Simulation summary

## Hf2Ni3CuAl2 (space group P3m1), at 6 GPa
GGA-PBEsol results
volume: 14 Å³ per atom

## bcc argon
HSE06+BSE results
binding energy of the lowest direct exciton: 2.487 eV
energy of the lowest bright exciton: 7.695 eV
refractive index at 589 nm with excitons: 1.394
experiment: Ar (solid, Fm-3m): exciton binding energy 2.08 eV (20 K, n = 1 exciton, including central cell correction, vacuum ultraviolet reflectance), refractive index 1.29 (at 488 nm, 60 K)

## tantalum titanium phosphide TaTi3P2 (space group I4mm)
GGA-PBEsol results
volume: 14 Å³ per atom

## NbRu2Ni (space group P4/mmm)
r²SCAN results
formation energy: -0.2 eV per atom

## Ag2CdGeSSe3 (space group P1)
PET-OMAD-S (machine-learned potential) results
transverse speed of sound in a polycrystal: 1.655 km/s
elastic Debye temperature: 190.7 K

## cubic double perovskite strontium aluminum niobate, ε_biax = -3% in the (001) plane
AM05 results
calculated smallest direct gap: 2.952 eV

## manganese tetraboride (MnB4) (space group Immm), shear strain of +4.5% between the [001] and [100] directions
v2-sregTM results
net magnetic moment: 0.1 μB per atom

## PtCu intermetallic (space group C2)
r²SCAN results
lattice constant a: 9.338 Å
lattice constant b: 5.384 Å
lattice constant c: 4.602 Å
density: 15.76 g/cm³
mean distance to the nearest neighbour: 2.632 Å
β of the conventional cell: 109.6 °
experiment: PtCu (hongshiite, R-3m): density 15.63 g/cm³

## La2LuScO6 (space group P-6m2)
r²SCAN results
volume: 19 Å³ per atom

## Cu3W13 (space group Amm2)
GGA-PBEsol results
formation energy: 0.3 eV per atom

## Ta2Mo8AlNi (space group P-1)
PET-OMat-S (machine-learned potential) results
lowest optical phonon at the zone centre (negative if imaginary): 93.91 cm⁻¹

## LaIrSbO6 (space group P312), at the lattice parameters of LaTaSbO6
TM results
net magnetic moment: 0.1 μB per atom

## Ta3Ti3WIr5 intermetallic (space group Cmm2), under 10 GPa pressure
r²SCAN results
volume: 15 Å³ per atom

## Pb4BiSbBr2 (space group P-1)
TASK results
density of states within about 0.4 eV of the Fermi level: 0.159 states/eV per atom

## V2CrMo intermetallic (space group P4/mmm)
HSE06 results
remark: without LO-TO splitting
highest zone-center phonon frequency: 338 cm⁻¹

## SrCuSeF (space group P4/nmm)
r²SCAN results
median energy of the optical transitions: 6.097 eV

## manganese hafnium fluoride MnHfF6 (space group Fm-3m), parallel spin alignment
LDA+U results
volume: 16 Å³ per atom

## C10Br22 (space group P-1)
SOGGA results
remark: doubtful: it includes the strain energy of another functional's geometry
formation energy: 0.2 eV per atom

## IrAl5 (space group P4/mmm)
HSE06 results
remark: doubtful: it includes the strain energy of another functional's geometry
formation energy: -0.4 eV per atom

## Ag2GeSiTe4 (space group Ama2)
MACE-MPA-0 (machine-learned potential) results
volume: 33 Å³ per atom

## Cs3AlF6 (space group I4/mmm)
GGA-PBEsol results
onset of strong absorption (10 per μm): 7.290 eV
reflectance at 589 nm: 5.033 %
refractive index at 589 nm: 1.578
extinction coefficient at 589 nm: 0.000
refractive index at 193 nm: 1.813
extinction coefficient at 193 nm: 0.040

## Ru4CuAl5 intermetallic (space group P4/mmm)
MACE-MPA-0 (machine-learned potential) results
remark: without LO-TO splitting
highest zone-center phonon frequency: 326 cm⁻¹

## beryllium mercury zinc sulfide BeHgZnS3 (space group Imm2)
GGA-PBEsol results
volume: 19 Å³ per atom

## Zr8Co6PdPt intermetallic (space group P2/m)
r²SCAN results
density: 8.377 g/cm³
mean distance to the nearest neighbour: 2.753 Å
lattice constant a: 7.952 Å
lattice constant b: 4.597 Å
lattice constant c: 7.968 Å
β of the conventional cell: 109.5 °

## InAl5As3P3 (space group P3m1), under 3 GPa pressure
r²SCAN results
volume: 22 Å³ per atom

## indium aluminum nitride InAl5N6 (space group P3m1), ε_biax = -3% in the (0001) plane
PET-MAD-S 1.6 (machine-learned potential) results
energy relative to the unstrained cell: 26.30 meV/atom
mean in-plane stress, positive in tension: -13.28 GPa

## Na3SiTe3 (space group C2/m)
SevenNet-0 (machine-learned potential) results
volume: 32 Å³ per atom
experiment: Na3SiTe3 (P21/c): volume 30.87 Å³/atom (diffraction)

## ruthenium boride Ru2B3 (space group P6_3/mmc), shear strain of +2.25% between the [11-20] and [0001] directions
r²SCAN results
mean distance to the nearest neighbour: 2.036 Å
shortest distance from Ru to its first shell of neighbours: 2.166 Å
longest distance from Ru to its first shell of neighbours: 2.214 Å

## NaGeP (space group R3m)
GGA-PBEsol results
hole mass (harmonic mean over directions): 0.439 m_e
shear modulus (Hill average): 27.53 GPa
Young's modulus (Hill average): 67.96 GPa
elastic constant C11: 110.5 GPa
elastic constant C12: 23.27 GPa

## Co6Cu intermetallic (space group C2/m)
GGA-PBEsol results
volume: 11 Å³ per atom

## K2LiAg3V2O8 (space group P-4), ε_biax = +2% in the (001) plane
GW (G0W0@r2SCAN) results
calculated band gap: 3.3 eV

## vanadium bismuth oxide VBiO3 (space group Pm-3m)
AM05 results
remark: not the ground state
net magnetic moment: 0.0 μB per atom